First-principles data

According to r2SCAN meta-GGA, tetragonal Fe5Ni (P4/mmm) (+3% uniaxial strain along [001], other dimensions held) (remark: not the ground state) has a frequency of the lowest Γ-point optical mode (negative values denote imaginary frequencies) of 75.62 cm^-1. At the SevenNet-l3i5+D3(BJ) (machine-learned potential) level, trigonal Al3B3As4Sb2 (P3m1) (-1.5% biaxial strain in the (0001) plane) shows an E(ε) − E(0) of 3.094 meV/atom and a mean in-plane normal stress in the tension-positive convention of -1.721 GPa. At the DFT (PBEsol) level, PtCd5 (P-62m) (on the lattice of PtAg5) shows a calculated E_gap of 0.00 eV. At the DFT (PBEsol) level, Ta2Cu (I4/mmm) (remark: doubtful: the cell is unstable against strain in DFT) shows a C11 of 304.0 GPa, a C12 of 153.9 GPa, a C13 of 141.5 GPa, a C33 of 293.2 GPa and a C44 of 75.19 GPa. According to HSE06 hybrid DFT, CaMg6La (P-6m2) has a near-Fermi-level density of states (DOS, window half-width ≈ 0.2 eV) of 0.719 states/eV per atom. At the r2SCAN meta-GGA level, tetragonal TiRhPtAl (I-4m2) (on the lattice of TiCoPtAl) shows a calculated E_gap of 0.00 eV. At the HSE06 hybrid DFT level, rhombohedral ordered Cd0.2Hg0.4Zn0.4Se (R3m) (+1.2% biaxial strain in the (0001) plane) shows a calculated E_gap of 0.80 eV. At the DFT (PBEsol) level, trigonal Ca2YS3 (P-3m1) shows a length of lattice vector a of 3.914 Å, a cell length c of 9.701 Å, a mass density of 3.422 g/cm³ and an average nearest-neighbor distance of 2.768 Å. At the r2SCAN+D3(BJ) level, monoclinic ordered Zr0.5Ti0.5Te2 (P2/m) (remark: without LO-TO splitting) shows a highest optical phonon frequency at Γ of 250 cm^-1. According to PET-OMat-S (machine-learned potential), tetragonal Ti2NbIn (P4/mmm) has a C44 of 65.94 GPa, a ν (Hill average) of 0.331, a longitudinal sound velocity vl (polycrystalline) of 4.789 km s⁻¹, a polycrystalline shear wave velocity of 2.405 km s⁻¹ and an elastic-constant Debye temperature TD of 303.1 K. At the DFT (PBEsol) level, ScRuCo2C (P4/mmm) (+1% biaxial strain in the (001) plane) shows a near-Fermi-level density of states (DOS, window half-width ≈ 0.2 eV) of 0.417 states/eV per atom, an electron spin polarization in an energy window around EF of -41.29 %, a highest spin magnetic moment among all atomic sites of 0.532 μ_B, an E(ε) − E(0) of 3.500 meV/atom and a mean in-plane normal stress in the tension-positive convention of 4.793 GPa. According to r2SCAN meta-GGA, Mg3Rh2Au (Cmmm) (on the lattice of Mg3Rh2Ni) has a near-Fermi-level density of states (DOS, window half-width ≈ 0.2 eV) of 0.209 states/eV per atom, a polarization-averaged intraband plasma energy of 5.242 eV and a ⟨ρλ⟩ (orientational average) of 16.43 10⁻¹⁶ Ω m². According to r2SCAN+D3(BJ)-ATM, monoclinic RhClBr2 (C2/m) has a harmonic mean of the directional hole effective masses of 2.273 m₀ and a frequency of the highest optical mode at Γ in the computed cell of 301.5 cm^-1. At the r2SCAN meta-GGA level, triclinic Li2CaMgBr4Cl2 (P1) (-1% uniaxial strain along [010]) shows an E(ε) − E(0) of 0.284 meV/atom and a uniaxial tensile stress (negative in compression) of -0.369 GPa. At the sX-LDA level, tetragonal CaPtAl3 (I4mm) shows an atomic volume of 19.0 Å^3/atom. According to HSE06 hybrid DFT, Sn2Se5 (C2/m) has an atomic volume of 30.8 Å^3/atom. According to DFT-LDA, tetragonal ordered PdNiGe0.5Si0.5 (P4mm) has a near-Fermi-level density of states (DOS, window half-width ≈ 0.2 eV) of 0.159 states/eV per atom. According to r2SCAN meta-GGA, rhombohedral Be3Zn2S5 (R3m) has an electron effective mass of 0.40 m₀. At the AM05 level, monoclinic BaO2 (C2/m) shows an atomic volume of 16.5 Å^3/atom. Measurements on BaO2 (I4/mmm) find a volume of 16.52 Å³/atom (diffraction). According to HSE06 hybrid DFT, rhombohedral Zr3Bi2 (R-3m) has a formation energy per atom of -0.34 eV per atom. At the HISS+SOC level, tetragonal Nb5VSn2 (P-4m2) shows a near-Fermi-level density of states (DOS, window half-width ≈ 0.2 eV) of 0.973 states/eV per atom. According to vdW-DF3-opt2, orthorhombic Sn3CdO4 (Amm2) (on the lattice of Sn3ZnO4) has a calculated E_gap of 0.00 eV. According to PET-OMat-S (machine-learned potential), Ti2FeCoAl8 (I4/mmm) has a frequency of the lowest Γ-point optical mode (negative values denote imaginary frequencies) of 142.9 cm^-1. At the DFT-LDA level, orthorhombic Hf2TiGeO8 (Cmmm) shows a calculated E_gap of 1.57 eV.